Within MACE-MPA-0 (machine-learned potential), MgCoTe2 (P-4m2) (remark: not the ground state) is found to have a ΔH$_f$ of -0.26 eV/atom.
Within rev-vdW-DF2, alpha-SnO (P4/nmm) (-1.2% biaxial strain in the (001) plane) is found to have a volume of 17.7 Å³ per atom. Experiment gives unstrained SnO (P4/nmm) a volume of 17.46 Å³/atom (diffraction).
Within WC, GaAl$_3$PAs$_3$ (#8) (uniaxially strained by -0.8% along [010]) (remark: doubtful) is found to have a m$_e$* of 0.33 m0.
Within DFT-r2SCAN, BaTiGe (#129) ((001)-plane biaxial strain: +0.8%) is found to have a strain perpendicular to the (001) plane of -0.439 %.
Within PBE+D3(BJ), ScSb3Se3Te3 (Cm) (remark: doubtful) is found to have a directionally averaged hole effective mass (harmonic mean) of 0.290 m0.
RuIrCu$_6$Al$_8$ (#65) was studied in revPBE, where its mean density of states in a window of roughly ±0.4 eV centred on E$_F$ equals 0.298 states/eV per atom.
Within DFT-r2SCAN, Sc$_3$TiN$_4$ (#221) (remark: doubtful) is found to have a mean density of states in a window of roughly ±0.2 eV centred on E$_F$ of 0.161 states/eV per atom.
Within PET-MAD-S 1.6 (machine-learned potential), KIn2Ga (F-43m) is found to have a ΔH$_f$ of 0.00 eV/atom.
hexagonal Ni2In (P63/mmc) (at 4 GPa) was studied in DFT-PBE (remark: doubtful: the average over energy may be far from the value at the Fermi level itself, and can even change the other way), where its mean density of states in a window of roughly ±0.2 eV centred on E$_F$ equals 0.638 states/eV per atom.
Co$_2$Pd (#164) was studied in SevenNet-l3i5 (machine-learned potential), where its ΔH$_f$ equals 0.04 eV/atom.
Sn4SeTe3 (P4/mmm) (-4.5% biaxial strain in the (001) plane, other dimensions held) was studied in DFT-r2SCAN, where its E(ε) − E(0) equals 61.95 meV atom⁻¹ and its avg. in-plane stress (+ = tension) equals -8.133 GPa.
Within DFT-PBEsol, InGa2AlSe6 (R3) (-0.8% biaxial strain in the (0001) plane) is found to have a strain perpendicular to the (0001) plane of 0.622 %.